DFT results

DFT (LDA) gives Ba3Mg4Au4 (space group Immm) an electronic DOS in a window of about ±0.4 eV centered on the Fermi energy of 0.540 states/eV per atom.
TM predicts that P-site S (site 1 of 2) in LiUFe4P4 (space group Cmmm) (doped with 8.33% sulfur) has an electronic DOS in a window of about ±0.4 eV centered on the Fermi energy of 0.768 states/eV per atom.
rVV10 gives a neutral vacant Se site (site 4 of 5) in TaSn2SSe5 (space group P3m1) (36-atom host supercell) an electronic DOS in a window of about ±0.4 eV centered on the Fermi energy of 0.319 states/eV per atom.
DFT-PBEsol gives Sr substituting for La in LaPt2Ag3 (space group P6/mmm) (1 in 6) an electronic DOS in a window of about ±0.4 eV centered on the Fermi energy of 0.326 states/eV per atom.
DFT-PBEsol predicts that Ru substituting for Rh (site 1 of 4) in Mg2Rh9Zn (space group P4/mmm) (1 in 36) has an electronic DOS in a window of about ±0.4 eV centered on the Fermi energy of 1.140 states/eV per atom.
SCAN predicts that Bi substituting for Sn (site 2 of 2) in CaLaRu2Sn2 (space group P4mm) (1 in 8) has an electronic DOS in a window of about ±0.4 eV centered on the Fermi energy of 0.547 states/eV per atom.
DFT (r2SCAN) gives a neutral B interstitial defect in Au5Cu3Sn8 (space group P-3m1) (48-atom host supercell) an electronic DOS in a window of about ±0.4 eV centered on the Fermi energy of 0.348 states/eV per atom.
hybrid DFT (HSE06) predicts that a neutral vacant Sb site (site 1 of 3) in InGa4P2Sb3 (space group R3m) (30-atom host supercell) has an electronic DOS in a window of about ±0.4 eV centered on the Fermi energy of 0.147 states/eV per atom.
DFT (r2SCAN) gives N-site S in Ti3GeN2 (space group P63/mmc) (sublattice concentration 1/16) an electronic DOS in a window of about ±0.4 eV centered on the Fermi energy of 0.456 states/eV per atom.
SCAN+rVV10 predicts that Nb-site Zr (site 2 of 3) in Nb5Cr (space group Cmmm) (doped with 2.22% zirconium) (remark: doubtful) has an electronic DOS in a window of about ±0.4 eV centered on the Fermi energy of 1.198 states/eV per atom.
r2SCAN+rVV10 predicts that Sr2RuPt3Ge4 (space group P-4m2) has an electronic DOS in a window of about ±0.4 eV centered on the Fermi energy of 0.399 states/eV per atom.
hybrid DFT (HSE06) gives a neutral C interstitial defect in CsAgCl3 (space group I4/mmm) (40-atom host supercell) an electronic DOS in a window of about ±0.4 eV centered on the Fermi energy of 0.219 states/eV per atom.
hybrid DFT (HSE06) gives Al-site Cd in AuAl (space group P-31m) (sublattice concentration 1/18) an electronic DOS in a window of about ±0.4 eV centered on the Fermi energy of 0.190 states/eV per atom.
DFT-PBEsol gives a neutral Rh-on-Ir antisite in Ir2RhPt (space group P4/mmm) (32-atom host supercell) an electronic DOS in a window of about ±0.4 eV centered on the Fermi energy of 1.296 states/eV per atom.
DFT (LDA) predicts that ScRhCuSi2 (space group I-4m2) has an electronic DOS in a window of about ±0.4 eV centered on the Fermi energy of 0.580 states/eV per atom.
HISS predicts that Al-site Mg in Ta3AlC2 (space group P63/mmc) (doped with 25% magnesium) has an electronic DOS in a window of about ±0.4 eV centered on the Fermi energy of 0.217 states/eV per atom.
HSEsol predicts that Cr-site Mn in CrRhPtPd (space group P4mm) (sublattice concentration 1/8) has an electronic DOS in a window of about ±0.4 eV centered on the Fermi energy of 0.508 states/eV per atom, a spin polarization near EF of 1.68 %, a total spin magnetic moment of the cell of 0.466 μ_B and a maximum site-projected spin moment of 3.900 μ_B.
rev-vdW-DF2 predicts that Ir7Al (space group Fm-3m) has an electronic DOS in a window of about ±0.4 eV centered on the Fermi energy of 0.817 states/eV per atom.
hybrid DFT (HSE06) gives Zr2GaN (space group R3m) an electronic DOS in a window of about ±0.4 eV centered on the Fermi energy of 0.310 states/eV per atom.
hybrid DFT (HSE06) gives a neutral vacant Y site in BaYB12 (space group Fm-3m) (56-atom host supercell) an electronic DOS in a window of about ±0.4 eV centered on the Fermi energy of 0.039 states/eV per atom.
DFT-PBEsol gives N-site C in Co3GaN (space group R-3m) (sublattice concentration 1/7) an electronic DOS in a window of about ±0.4 eV centered on the Fermi energy of 0.794 states/eV per atom, a spin polarization near EF of -20.39 %, a total spin magnetic moment of the cell of 15.54 μ_B and a maximum site-projected spin moment of 0.761 μ_B.
DFT (r2SCAN) gives Sc-site Hf in Sc2Pt3Al (space group R-3m) (doped with 6.25% hafnium) an electronic DOS in a window of about ±0.4 eV centered on the Fermi energy of 0.512 states/eV per atom.
hybrid DFT (HSE06) predicts that Ag substituting for Zn in Zr5ZnSn3 (space group P63/mcm) (1 in 4) has an electronic DOS in a window of about ±0.4 eV centered on the Fermi energy of 0.580 states/eV per atom.
DFT-PBEsol gives a neutral Zr vacancy (13-fold site) in Hf3ZrO (space group P1) (30-atom cell) an electronic DOS in a window of about ±0.4 eV centered on the Fermi energy of 0.707 states/eV per atom.
DFT (r2SCAN) predicts that Mg7In2Ga2 (space group C2/m) has an electronic DOS in a window of about ±0.4 eV centered on the Fermi energy of 0.334 states/eV per atom.
HSEsol gives a neutral Sc interstitial in Sc3Si5 (space group P31m) (24-atom cell) (remark: doubtful: the average over energy may be far from the value at the Fermi level itself, and can even change the other way) an electronic DOS in a window of about ±0.4 eV centered on the Fermi energy of 0.331 states/eV per atom.
TASK gives Ti4C3Sb (space group P63/mmc) an electronic DOS in a window of about ±0.4 eV centered on the Fermi energy of 0.367 states/eV per atom.
DFT-PBEsol predicts that InAsSnS (space group R3m) has an electronic DOS in a window of about ±0.4 eV centered on the Fermi energy of 0.138 states/eV per atom.
HSEsol predicts that a neutral vacant N site (site 1 of 2) in Hf4CN3 (space group P4/mmm) (32-atom host supercell) has an electronic DOS in a window of about ±0.4 eV centered on the Fermi energy of 0.261 states/eV per atom.
MS0 predicts that Hf-site W (site 3 of 3) in Hf3Ti3C2N4 (space group P3m1) (sublattice concentration 1/12) has an electronic DOS in a window of about ±0.4 eV centered on the Fermi energy of 0.307 states/eV per atom.
HISS predicts that a neutral Xe interstitial defect in SrLaCu2As2 (space group P-3m1) (24-atom host supercell) has an electronic DOS in a window of about ±0.4 eV centered on the Fermi energy of 0.285 states/eV per atom.
In the lab, YVO3 (Pnma) shows an ordered moment of 1.6 μB (distorted perovskite, below 71 K, for V, neutron scattering). DFT-PBEsol predicts that perovskite YVO3 (space group Pnma) has an electronic DOS in a window of about ±0.4 eV centered on the Fermi energy of 0.476 states/eV per atom, a spin polarization near EF of 97.12 % and a maximum site-projected spin moment of 1.537 μ_B.